1. Ni3Te2 (space group P21/m), +1% biaxial strain in the (001) plane: revPBE near-Fermi-level density of states (DOS, window half-width ≈ 0.2 eV) 1.007 states/eV per atom, elastic strain energy 1.377 meV/atom, direction-averaged in-plane stress σ_ip (positive for tension) 1.196 GPa
2. Ca₂CoAg (space group P4/mmm, tetragonal), -1% biaxial strain in the (001) plane: revPBE near-Fermi-level density of states (DOS, window half-width ≈ 0.2 eV) 1.129 states/eV per atom, mean Fermi velocity ⟨v_F⟩ 2.393 10⁵ m/s, spin polarisation near the Fermi level -68.41 %, maximum spin magnetic moment on a single atom 1.242 Bohr magnetons, elastic strain energy 0.605 meV/atom, direction-averaged in-plane stress σ_ip (positive for tension) -0.574 GPa
3. ordered Ge₀.₅Si₂Sn₀.₅C₂ (space group R3m, rhombohedral), +0.8% biaxial strain in the (0001) plane: PBE near-Fermi-level density of states (DOS, window half-width ≈ 0.2 eV) 0.120 states/eV per atom, direction-averaged in-plane stress σ_ip (positive for tension) 2.608 GPa
4. SnZnTe₂ (space group R3̄m, rhombohedral): PBEsol near-Fermi-level density of states (DOS, window half-width ≈ 0.2 eV) 0.293 states/eV per atom, mean Fermi velocity ⟨v_F⟩ 7.252 10⁵ m/s, Voigt–Reuss–Hill shear modulus 22.08 GPa, isotropic Young's modulus in the Voigt–Reuss–Hill (VRH) scheme 58.23 GPa, stiffness matrix element C11 78.52 GPa, stiffness matrix element C12 38.51 GPa
5. Ga₄O₄TeSe (space group Cmmm, orthorhombic): PBE (remark: doubtful) near-Fermi-level density of states (DOS, window half-width ≈ 0.2 eV) 0.255 states/eV per atom
6. rock-salt VN: PBE near-Fermi-level density of states (DOS, window half-width ≈ 0.2 eV) 0.850 states/eV per atom, mean Fermi velocity ⟨v_F⟩ 4.275 10⁵ m/s
7. Co (space group Fm3̄m, cubic): PBE+SOC near-Fermi-level density of states (DOS, window half-width ≈ 0.2 eV) 1.175 states/eV per atom, mean Fermi velocity ⟨v_F⟩ 3.647 10⁵ m/s, maximum spin magnetic moment on a single atom 1.696 Bohr magnetons; vs experiment: Co (cubic close-packed (fcc), nanocrystalline, Fm-3m): ordered moment 1.8 μB (film, 21.6 nm, for Co, 300 K, SQUID magnetometry)
8. cubic NbC: WC near-Fermi-level density of states (DOS, window half-width ≈ 0.2 eV) 0.361 states/eV per atom, mean Fermi velocity ⟨v_F⟩ 8.188 10⁵ m/s
9. Rb₂Sn₂O₅ (space group P4/mmm, tetragonal), +1.2% uniaxial strain along [100]: PBE near-Fermi-level density of states (DOS, window half-width ≈ 0.2 eV) 0.103 states/eV per atom, elastic strain energy 0.450 meV/atom, uniaxial stress (tension positive) 0.799 GPa
10. In4NAs3 (space group R3m): PBE near-Fermi-level density of states (DOS, window half-width ≈ 0.2 eV) 0.110 states/eV per atom
11. Cd₂ZnSe₃ (space group I4/mmm, tetragonal), on the lattice of Eu2ZnSe3: PBE (remark: doubtful) near-Fermi-level density of states (DOS, window half-width ≈ 0.2 eV) 0.224 states/eV per atom
12. HfTi3Si4 (space group Pm): TPSS near-Fermi-level density of states (DOS, window half-width ≈ 0.2 eV) 0.294 states/eV per atom
13. MoN (space group I4/mmm, tetragonal): r²SCAN+rVV10 near-Fermi-level density of states (DOS, window half-width ≈ 0.2 eV) 0.465 states/eV per atom, mean Fermi velocity ⟨v_F⟩ 4.616 10⁵ m/s
14. Lu₂Pd₂Pb (space group P4/mbm, tetragonal): r²SCAN+rVV10 near-Fermi-level density of states (DOS, window half-width ≈ 0.2 eV) 0.496 states/eV per atom
15. A15 Mo₃Ge: SCAN near-Fermi-level density of states (DOS, window half-width ≈ 0.2 eV) 0.483 states/eV per atom
16. L10 PdPt: PBEsol near-Fermi-level density of states (DOS, window half-width ≈ 0.2 eV) 1.787 states/eV per atom, mean Fermi velocity ⟨v_F⟩ 3.437 10⁵ m/s